Calculated properties

Calculations on Sc4AlInN6 [C2/m] with DFT (r2SCAN) yield a formation energy per atom of -1.61 eV/atom.
With SevenNet-0 (machine-learned potential), we obtain for Ti7Nb3Si6 [P-62m] a formation energy per atom of -0.79 eV/atom.
Calculations on MoSeS [C2/m] with PET-OMAD-S+D3(BJ) (machine-learned potential) yield a formation energy per atom of -0.90 eV/atom.
Measurements on W2C (phase not stated) find a formation enthalpy of -6.3 kcal/mol (298 K, combustion calorimetry). With DFT (PBEsol), we obtain for ζ-Fe2N-type tungsten semicarbide a formation energy per atom of -0.10 eV/atom.
Calculations on Li2Sb2Se3S [P1] with DFT (PBEsol) yield a formation energy per atom of -0.67 eV/atom.
As measured, LuS (Fm-3m) has a formation enthalpy of -416.6 kJ/mol (powder, 298 K, Knudsen effusion mass spectrometry with Gibbs-Duhem integration). With BLYP, we obtain for LuS [P63/mmc] (remark: doubtful: it includes the strain energy of another functional's geometry) a formation energy per atom of -1.71 eV/atom.
Measurements on HfO2 (phase not stated) find a formation enthalpy of -1114 kJ/mol, or -3.849 eV/atom (298 K). With DFT (PBE), we obtain for rutile hafnium dioxide (remark: doubtful: it includes the strain energy of another functional's geometry) a formation energy per atom of -3.60 eV/atom.
With vdW-DF, we obtain for ZrSnTe4 [C2/m] (remark: doubtful: it includes the strain energy of another functional's geometry) a formation energy per atom of -0.48 eV/atom.
Calculations on SnTiZr2N4Cl4 [Fmm2, orthorhombic] with DFT (LDA) (remark: doubtful: it includes the strain energy of another functional's geometry) yield a formation energy per atom of -1.71 eV/atom.
Calculations on Pb3Sn2SeSTe3 [C2] with DFT (PBEsol) yield a formation energy per atom of -0.38 eV/atom.
Calculations on PdPtGeSi [Pmn21] with DFT (PBEsol) yield a formation energy per atom of -0.60 eV/atom.
With MACE-MPA-0 (machine-learned potential), we obtain for Sr3HfTa2O9 [Cmmm] a formation energy per atom of -3.17 eV/atom.
With DFT (PBE), we obtain for Zr2CN [R-3m, rhombohedral] a formation energy per atom of -1.40 eV/atom.
Experimentally, HfTiO4 (orthorhombic alpha-PbO2 type, disordered, Pbcn) has a formation enthalpy of -3.513 eV/atom (powder, 298 K, oxide-melt solution calorimetry with tabulated oxide enthalpies). With SevenNet-l3i5 (machine-learned potential), we obtain for hafnium titanate (HfTiO4) [P2/c, monoclinic] a formation energy per atom of -3.29 eV/atom.
With MACE-MPA-0 (machine-learned potential), we obtain for TiAlGa2O6 [R3] a formation energy per atom of -2.50 eV/atom.
Calculations on TiHf2Si3O12 [P2, monoclinic] with MACE-MPA-0 (machine-learned potential) yield a formation energy per atom of -3.17 eV/atom.
With DFT (LDA), we obtain for Sn3SbAs2 [Immm] a formation energy per atom of -0.01 eV/atom.
With WC, we obtain for Cd3ZnSe4 [P-43m, cubic] (remark: doubtful: it includes the strain energy of another functional's geometry) a formation energy per atom of -0.58 eV/atom.
Calculations on Ga5P2As3 [R3m] with DFT (PBE) (remark: doubtful: it includes the strain energy of another functional's geometry) yield a formation energy per atom of -0.37 eV/atom.
With PBEsol+D3, we obtain for HgZnTe2 [R3m] (remark: doubtful: it includes the strain energy of another functional's geometry) a formation energy per atom of -0.20 eV/atom.
Calculations on Ge4S2TeSe [Pm] with r²SCAN+rVV10 yield a formation energy per atom of -0.20 eV/atom.
Calculations on AlInP2 [R3m, rhombohedral] with DFT (LDA) yield a formation energy per atom of -0.38 eV/atom.
With DFT (PBE), we obtain for NbTaLiNaO6 [C2, monoclinic] a formation energy per atom of -2.60 eV/atom.
Calculations on BiLaBa [Imm2, orthorhombic] with PET-OMAD-S (machine-learned potential) yield a formation energy per atom of -0.64 eV/atom.
With PW91, we obtain for WTi2Si6 [C2/m, monoclinic] (remark: doubtful: it includes the strain energy of another functional's geometry) a formation energy per atom of -0.32 eV/atom.
Calculations on thortveitite-type YDS with DFT (LDA) (remark: doubtful: it includes the strain energy of another functional's geometry) yield a formation energy per atom of -3.63 eV/atom.
Calculations on Li4SiGe3O10 [P1, triclinic] with SevenNet-0+D3(BJ) (machine-learned potential) yield a formation energy per atom of -2.13 eV/atom.
Calculations on Zn3MgO4 [Amm2, orthorhombic] with MACE-MPA-0 (machine-learned potential) yield a formation energy per atom of -1.84 eV/atom.
Calculations on WTi [Cmmm, orthorhombic] with PET-OMat-S (machine-learned potential) yield a formation energy per atom of -0.01 eV/atom.
With MACE-MPA-0 (machine-learned potential), we obtain for AgPtRu2 [P3m1, trigonal] a formation energy per atom of 0.09 eV/atom.
Calculations on a sheet of BiSbS3 [Pnma] (1 layer) with PET-MAD-S 1.6+D3(BJ) (machine-learned potential) yield a formation energy per atom of -0.34 eV/atom.
With PBE+D3(BJ), we obtain for In2SeS [P6_3mc, hexagonal] a formation energy per atom of -0.53 eV/atom.